τ-MnAl was studied in DFT (r2SCAN), where its volume equals 14.0 Å³/atom.
InNbO4 in C2/m was studied in DFT (r2SCAN), where its depth of the self-trapped hole's level equals 1.76 eV and its hole self-trapping energy equals 0.636 eV.
orthorhombic SrPtIn$_{4}$ in Cmcm, no. 63 was studied in DFT (r2SCAN), where its formation energy equals -0.62 eV/atom.
a cubic CuV$_{2}$Te$_{4}$(311) slab in Fd$\bar{3}$m, no. 227 was studied in r2SCAN+rVV10, where its surface energy equals 0.62 J/m2.
an orthorhombic YbAu$_{3}$(012) slab in Pmmn, no. 59 was studied in DFT (PBEsol), where its surface energy equals 1.09 J/m2.
cubic MgHg$_{3}$S$_{4}$ in P$\bar{4}$3m, no. 215 was studied in hybrid DFT (HSE06), where its calculated least direct gap equals 1.33 eV, its density equals 6.24 g/cm³ and its energy above competing phases equals 10 meV/atom.
orthorhombic Sc$_{12}$MgCo$_{5}$ in Immm, no. 71 was studied in DFT (r2SCAN), where its formation energy equals -0.14 eV/atom.
Within DFT (r2SCAN), orthorhombic Sr$_{2}$ZnS$_{3}$ in Pnma, no. 62 is found to have a formation energy of -1.94 eV/atom.
a hexagonal PdTl(21$\bar{3}$0) slab in P6$_{3}$/mmc, no. 194 was studied in DFT (r2SCAN), where its work function equals 4.03 eV.
Within DFT (r2SCAN), trigonal Mn$_{5}$Co$_{6}$Ge in P$\bar{3}$m1, no. 164 is found to have a shear modulus of 121 GPa and a Young's modulus of 304 GPa.
monoclinic Ti$_{15}$MnSi$_{16}$ in Cm, no. 8 was studied in DFT (LDA) (remark: the magnetic order is undecided), where its magnetic moment equals 0.00 μB/atom.
Within hybrid DFT (HSE06), Cu2GaAlTe4 in I-42m is found to have a calculated least direct gap of 1.17 eV and a calculated band gap with spin-orbit coupling of 0.85 eV. In the lab, Cu2GaAlTe4 (alloy, I-42d) shows a band gap of 1.65 eV (film, optical absorption) and a band gap of 1.45 eV (nanostructure).